[hybrid DFT (HSE06)] tetragonal CaV4O9 (#85): computed smallest direct gap = 4.03 eV, density ρ = 3.65 g/cm3, E_hull (compound itself excluded from the hull) = 3 meV/atom
[hybrid DFT (HSE06)] LiYMo6S8 (P-1): computed smallest direct gap = 1.56 eV, computed E_g^SOC = 1.34 eV
[hybrid DFT (HSE06)] Ca2Al2SiO7 (P212121): computed smallest direct gap = 6.06 eV
[hybrid DFT (HSE06)] cubic ordered In0.75Al0.25Sb (#215): computed smallest direct gap = 0.84 eV, computed E_g^SOC = 0.60 eV
[hybrid DFT (HSE06)] monoclinic BaLaZnTaO6 (#7): computed smallest direct gap = 5.58 eV, computed E_g^SOC = 5.50 eV, density ρ = 7.73 g/cm3, E_hull (compound itself excluded from the hull) = 47 meV/atom
[hybrid DFT (HSE06)] tetragonal CaCdO2 (#123): computed smallest direct gap = 2.79 eV, computed E_g^SOC = 1.78 eV, density ρ = 5.73 g/cm3, E_hull (compound itself excluded from the hull) = 1 meV/atom; vs observed: Cd0.5Ca0.5O (alloy, Fm-3m): optical gap 2.83 eV
[hybrid DFT (HSE06)] orthorhombic sodium tantalum oxide (#62): computed smallest direct gap = 4.17 eV, density ρ = 7.12 g/cm3, E_hull (compound itself excluded from the hull) = -51 meV/atom; vs observed: band gap 4.0 eV (perovskite, powder, solid-state synthesis at 850 °C), density 7.127 g/cm³ (single crystal)
[r2SCANh] monoclinic PbBi4Ge5O18 (#6): computed smallest direct gap = 3.22 eV, density ρ = 6.53 g/cm3